Benchmark for rock-salt LaAs (Fm-3m)

### Formation energy
| source | value | notes |
|---|---|---|
| experiment | -73 kcal/mol, or -1.58 eV/atom | formation enthalpy, NaCl structure |
| PET-MAD-S 1.6 (machine-learned potential) | -1.831 eV/atom | calculated |
| RPBE | -1.561 eV/atom | calculated |
| GGA-PBEsol | -1.564 eV/atom | calculated |
| BEEF-vdW | -1.562 eV/atom | calculated |
| the RPA on formation and cohesion (on r²SCAN's orbitals) | -1.67 eV/atom | calculated |
| the RPA on formation and cohesion (on PBEsol's orbitals) | -1.65 eV/atom | calculated |
| HSE | -1.8 eV/atom | calculated |
| r²SCAN | -1.838 eV/atom | calculated |
| r²SCAN+rVV10 | -1.834 eV/atom | calculated |
| PET-OMAD-S (machine-learned potential) | -1.387 eV/atom | calculated |
| PBE+D3(BJ) | -1.58 eV/atom | calculated |
| MACE-MPA-0 (machine-learned potential) | -1.575 eV/atom | calculated |
| SevenNet-0 (machine-learned potential) | -1.572 eV/atom | calculated |
| GGA-PBE | -1.567 eV/atom | calculated |

### Bulk modulus
| source | value | notes |
|---|---|---|
| experiment | 92 GPa | - |
| PBE+D3(BJ) | 70.28 GPa | calculated |
| MACE-MPA-0 (machine-learned potential) | 62.04 GPa | calculated |
| r²SCAN | 70 GPa | calculated |
| BLYP | 59.59 GPa | calculated |
| GGA-PBEsol | 71.33 GPa | calculated |
| PET-OMAD-S (machine-learned potential) | 75.49 GPa | calculated |
| r²SCAN+rVV10 | 72 GPa | calculated |
| GGA-PBE | 65.62 GPa | calculated |
| PET-OMat-S (machine-learned potential) | 62.52 GPa | calculated |
| SevenNet-0 (machine-learned potential) | 62.81 GPa | calculated |
| DFT-LDA | 76.77 GPa | calculated |
| RPBE | 60.89 GPa | calculated |
| PBE+D4 | 70.47 GPa | calculated |
| PBE+D3 | 67.49 GPa | calculated |

### Lattice constant a
| source | value | notes |
|---|---|---|
| experiment | 6.13 Å | NaCl type (B1) |
| experiment | 6.14 Å | rock salt |
| experiment | 6.151 Å | diffraction |
| GGA-PBE | 6.194 Å | calculated |
| r²SCAN | 6.198 Å | calculated |
| GGA-PBEsol | 6.11 Å | calculated |

### Volume
| source | value | notes |
|---|---|---|
| experiment | 28.72 Å³/atom | diffraction |
| experiment | 29.09 Å³/atom | diffraction |
| PET-MAD-S 1.6 (machine-learned potential) | 29.11 Å³/atom | calculated |
| SCAN | 29.63 Å³/atom | calculated |
| GGA-PBEsol | 28.52 Å³/atom | calculated |
| HSE | 29.54 Å³/atom | calculated |
| MS-PBEl | 29.67 Å³/atom | calculated |
| r²SCAN | 29.81 Å³/atom | calculated |
| LAK | 30.93 Å³/atom | calculated |
| rVV10 | 30.26 Å³/atom | calculated |
| BLYP | 31.33 Å³/atom | calculated |
| GGA-PBE | 29.71 Å³/atom | calculated |
| rSCAN | 29.78 Å³/atom | calculated |
| DFT-LDA | 27.91 Å³/atom | calculated |
| PBE+D3 | 29.13 Å³/atom | calculated |
| BEEF-vdW | 30.12 Å³/atom | calculated |

### Cohesive energy
| source | value | notes |
|---|---|---|
| experiment | 1039 kJ/mol, or 5.384 eV per atom | heats of formation |
| r²SCAN+rVV10 | 5.48 eV/atom | calculated |
| r²SCAN | 5.24 eV/atom | calculated |
| GGA-PBE | 5.17 eV/atom | calculated |